Simulation summary

formula & symmetry & case & method & remark & result & measured \\
\hline
ordered W₀.₅Mo₀.₅ & Cmmm & (100)-plane biaxial strain: +2% & EAM (force field) & - & softest optical mode frequency at q = 0 (negative if unstable) 144.0 cm^-1 & - \\
beta′-AgZn & - & - & DFT-PBE & - & V/N 16.1 Å³ per atom & volume = 15.72 Å³/atom (diffraction) \\
PbSiGe2 & P3m1 & -2.4% uniaxial strain along [1-100], other dimensions held & MACE-MPA-0 (machine-learned potential) & - & strain energy 4.099 meV atom⁻¹; applied uniaxial stress (σ > 0 for tension) -2.114 GPa & - \\
Sc₃BSn & Pm3̄m & - & DFT-r2SCAN & - & softest optical mode frequency at q = 0 (negative if unstable) 125.3 cm^-1 & - \\
GaLi₂ & Cmcm & (010)-plane biaxial strain: +1% & DFT-PBEsol & - & density of electronic states g(E) within roughly 0.2 eV on either side of the Fermi level 0.244 states/eV per atom; strain energy 0.528 meV atom⁻¹; average in-plane stress (tensile positive) 0.582 GPa & - \\
Na₃InSe₂ & Pmmm & - & DFT (LDA) & - & softest optical mode frequency at q = 0 (negative if unstable) -111.5 cm^-1 & - \\
AgAu3O2 & R-3m & - & DFT-PBEsol & doubtful & mean electronic dielectric constant ε∞ 10.42; n_avg (long-wavelength limit, mean over directions) 3.228 & - \\
Cr₂SbP₂ & P6₃/mmc & - & vdW-DF2 & - & density of electronic states g(E) within roughly 0.2 eV on either side of the Fermi level 1.031 states/eV per atom & - \\
CeTh₂O₆ & Immm & +1.6% strain along the [001] axis, no transverse cell relaxation & r2SCANh & - & calculated direct gap Eg,dir 2.974 eV & - \\
h-BN & - & +2% biaxial strain parallel to (0001), zero out-of-plane strain & non-SCC DFTB+LJ (tight binding) & - & conduction-band effective mass 0.61 mₑ & - \\
ordered Sn₀.₂₅Ge₀.₂₅Si₀.₅O₂ & Pm & +2% biaxial strain parallel to (010), zero out-of-plane strain & GW (G0W0 from PBE) & - & calculated VBM–CBM gap 3.53 eV & - \\
NbZrBa₂O₆ & Fm3̄m & - & DFT-PBEsol & - & density of electronic states g(E) within roughly 0.2 eV on either side of the Fermi level 0.202 states/eV per atom; GH 94.65 GPa; Hill-averaged Young's modulus 240.3 GPa; C11 338.4 GPa; C12 91.60 GPa; C44 79.17 GPa & - \\